Calculated properties

γ-manganese(IV) oxide (No. 12)
functional: PBEsol
remark: not the ground state
atomic volume: 9.6 Å³/atom
expt.: volume 9.73 Å³/atom (diffraction)

Cu2TeI6 (R-3)
functional: LDA
atomic volume: 32.6 Å³/atom

Br1 Cl2 I1 Ni1 Rb2 (No. 38)
functional: HSE06
atomic volume: 36.8 Å³/atom

Cu4 S6 Sn1 Zr1 (No. 8)
functional: PBEsol
atomic volume: 19.5 Å³/atom

Cu2 In1 Sn1 (No. 164), P-3m1 order with 75% unlike pairs
functional: PBEsol
atomic volume: 18.2 Å³/atom

Mn7 Ni1 (No. 229)
functional: r2SCAN
remark: doubtful
atomic volume: 14.9 Å³/atom

LN-type zinc metatitanate, +1.2% uniaxial strain along [0001]
functional: r2SCAN
atomic volume: 10.4 Å³/atom

Mn1 O6 Sc2 Zr1 (No. 146)
functional: PET-OMat-S (machine-learned potential)
atomic volume: 12.3 Å³/atom

Os1 Sn2 (No. 140), +3% uniaxial strain along [100]
functional: r2SCAN
atomic volume: 20.0 Å³/atom

CO2 (Cc)
functional: PBEsol
atomic volume: 7.9 Å³/atom
expt.: CO2 (Pa-3): volume 14.82 Å³/atom (150 K, diffraction)

Pd2 Sb1 Te3 (No. 164)
functional: PBEsol
atomic volume: 23.7 Å³/atom

B6 In1 Sb7 (No. 146)
functional: LDA
atomic volume: 19.2 Å³/atom

Ca3 Pt4 Y1 (No. 139), -0.75% uniaxial strain along [001]
functional: PBEsol
atomic volume: 20.3 Å³/atom

L12 TiPd3, -1.2% uniaxial strain along [111]
functional: PBEsol
atomic volume: 14.4 Å³/atom
expt.: unstrained TiPd3 (Pm-3m): volume 13.94 Å³/atom (diffraction)

C1 Ga1 W2 (No. 160)
functional: LDA
atomic volume: 12.7 Å³/atom

fcc argon
functional: r2SCAN+D3(BJ)
remark: doubtful
atomic volume: 37.2 Å³/atom

red oxygen (O), at 6 GPa
functional: optB88-vdW
atomic volume: 9.6 Å³/atom

thallium lead trichloride (No. 62)
functional: PET-MAD-S 1.6 (machine-learned potential)
atomic volume: 29.8 Å³/atom

Na2SnCl4 (Cmmm)
functional: SCAN+rVV10
atomic volume: 25.4 Å³/atom

Nb1 S4 V1 (No. 12)
functional: HSE06+D3(BJ)
atomic volume: 17.3 Å³/atom

Al1 Ir1 Li1 Nb1 (No. 111), +0.8% biaxial strain in the (100) plane
functional: PBEsol
atomic volume: 14.7 Å³/atom

Ba2WCuO6 (I4/mmm), +1% biaxial strain in the (001) plane
functional: SevenNet-0 (machine-learned potential)
atomic volume: 14.2 Å³/atom
expt.: unstrained Ba2WCuO6 (I4/m): volume 13.37 Å³/atom (diffraction)

P1 Se5 Zr4 (No. 12)
functional: r2SCAN
atomic volume: 23.2 Å³/atom

Ag3 La2 Pd1 (No. 25)
functional: r2SCAN+rVV10
atomic volume: 23.7 Å³/atom

Ca2 Ir1 Ni3 P4 (No. 115), at 16 GPa
functional: PET-OMat-S (machine-learned potential)
atomic volume: 13.5 Å³/atom

C3 N1 V2 Zr2 (No. 166)
functional: r2SCAN
atomic volume: 10.9 Å³/atom

O3 Sc1 Sr1 (No. 221)
functional: HSE06
atomic volume: 13.8 Å³/atom

Eu1 Ni1 Si3 (No. 107)
functional: PBEsol
atomic volume: 15.8 Å³/atom

Cr1 N5 Ti3 V1 (No. 160), +1% biaxial strain in the (0001) plane
functional: r2SCAN
remark: doubtful
atomic volume: 9.4 Å³/atom

cobalt(II) chromite spinel
functional: r2SCAN
remark: not the ground state
atomic volume: 10.4 Å³/atom
expt.: volume 10.34 Å³/atom (diffraction)

Cr1 Cu2 K2 Te4 (No. 12)
functional: PET-OMat-S (machine-learned potential)
atomic volume: 27.5 Å³/atom

S1 Te3 V1 W1 (No. 156), no spin
functional: rev-vdW-DF2
atomic volume: 23.2 Å³/atom